## Mn₂WNb [Fm-3m, No. 225]
DFT-HSE06 results
density of states within about 0.4 eV of the Fermi energy: 0.416 states/eV per atom

## güggenite (Cu₂MgO₃), uniaxial strain ∥ [100]: +1%
DFT-r2SCAN results
remark: doubtful: the average over energy may be far from the value at the Fermi level itself, and can even change the other way
density of states within about 0.4 eV of the Fermi energy: 0.353 states/eV per atom

## PtWTa₂Se₈ [P-6m2, No. 187]
r2SCAN+D3(BJ) results
density of states within about 0.4 eV of the Fermi energy: 0.512 states/eV per atom

## CoPtFeMn [Imm2, No. 44]
PBEsol+SOC results
density of states within about 0.4 eV of the Fermi energy: 1.338 states/eV per atom
largest single-site spin moment (m_max): 2.512 μ_B
magnitude of the largest atomic orbital magnetic moment: 0.072 μ_B

## Ni₅PdCo₆ [Immm, No. 71]
mTASK results
density of states within about 0.4 eV of the Fermi energy: 0.733 states/eV per atom
spin polarization near EF: -69.01 %
largest single-site spin moment (m_max): 2.130 μ_B

## Ca2NiO3Br [P4/nmm]
optB86b-vdW results
density of states within about 0.4 eV of the Fermi energy: 0.274 states/eV per atom
spin polarization near EF: 34.56 %
largest single-site spin moment (m_max): 0.631 μ_B

## Ti₂ZrHfAs₂ [I4mm, No. 107]
v2-sregTM results
density of states within about 0.4 eV of the Fermi energy: 0.582 states/eV per atom

## La₆AsP₄Bi [C2/m, No. 12]
DFT-r2SCAN results
density of states within about 0.4 eV of the Fermi energy: 0.123 states/eV per atom

## Pt₃MoS₈ [C2/m, No. 12]
rev-vdW-DF2 results
density of states within about 0.4 eV of the Fermi energy: 0.337 states/eV per atom

## InNb₁₅ [Pm-3m, No. 221], +4.5% [001]/[110] shear strain
DFT-r2SCAN results
density of states within about 0.4 eV of the Fermi energy: 1.060 states/eV per atom
strain-induced change in total energy: 3.315 meV atom⁻¹
shearing stress: 1.154 GPa

## AlFe₂B₂ MAB phase, parallel spins
WC results
density of states within about 0.4 eV of the Fermi energy: 0.491 states/eV per atom
spin polarization near EF: -4.85 %
largest single-site spin moment (m_max): 1.176 μ_B
lab value: AlFe2B2 (Cmmm): ordered moment 1.3 μB (for Fe, at 8 K, by neutron diffraction, on a powder)

## cubic BiO₂
optB88-vdW results
density of states within about 0.4 eV of the Fermi energy: 0.631 states/eV per atom
total energy with respect to the rutile-type structure: -0.86 meV atom⁻¹

## HfNbS4 [P-3m1], +2.4% uniaxial strain along [1-100]
MS1 results
density of states within about 0.4 eV of the Fermi energy: 0.350 states/eV per atom

## ZrCr₄Se₈ [P-3m1, No. 164]
DFT-r2SCAN results
density of states within about 0.4 eV of the Fermi energy: 0.304 states/eV per atom
spin polarization near EF: 55.63 %
largest single-site spin moment (m_max): 3.037 μ_B

## Nb10Sn7 [P-31m], on the lattice of Nb10Pb7
DFT-HSE06 results
density of states within about 0.4 eV of the Fermi energy: 0.459 states/eV per atom

## In₈IrLa₂ [P4/mmm, No. 123], uniaxial strain ∥ [110]: +2%
DFT-PBEsol results
density of states within about 0.4 eV of the Fermi energy: 0.410 states/eV per atom
strain-induced change in total energy: 2.686 meV atom⁻¹
uniaxial stress (+ tensile, − compressive): 1.689 GPa